DFT results

At the r2SCAN level, Mn$_{6}$ZnGaN$_{2}$ (Fm$\bar{3}$m, No. 225) shows a mean atomic volume of 12 Å³/atom.
At the r2SCAN level, corundum-type Ga$_{2}$O$_{3}$ shows a mean atomic volume of 10 Å³/atom. Experiment gives Ga2O3 (C2/m) a volume of 10.44 Å³/atom (273 K, diffraction).
According to r2SCAN, BaCeAu$_{4}$Ge$_{4}$ (P4/mmm, No. 123) has a mean atomic volume of 22 Å³/atom.
According to r2SCAN, Sr2Ni3Sn5 (Ibam) has a mean atomic volume of 22 Å³/atom.
According to HSE06, BaAl$_{2}$GeS$_{6}$ (P1, No. 1) has a mean atomic volume of 24 Å³/atom.
At the r2SCAN+D4 level, C4H2ON3ClF6 (P-1) shows a mean atomic volume of 12 Å³/atom. In the lab, it shows a volume of 13.20 Å³/atom (296 K, diffraction).
According to LAK, Sr$_{5}$Ca$_{3}$Si$_{4}$ (Pm, No. 6) has a mean atomic volume of 31 Å³/atom.
At the r2SCAN level, Mg$_{2}$In (P$\bar{6}$2m, No. 189) shows a mean atomic volume of 23 Å³/atom.
At the r2SCAN+rVV10 level, As$_{2}$S$_{5}$ (Fdd2, No. 43) shows a mean atomic volume of 27 Å³/atom.
At the r2SCAN level, Mg$_{3}$V$_{2}$O$_{8}$ (Cmce, No. 64) shows a mean atomic volume of 11 Å³/atom.
At the r2SCAN level, NaAgAs (Imm2) shows a mean atomic volume of 20 Å³/atom.
According to r2SCAN, LuFe$_{2}$ (P6$_{3}$/mmc, No. 194) has a mean atomic volume of 16 Å³/atom.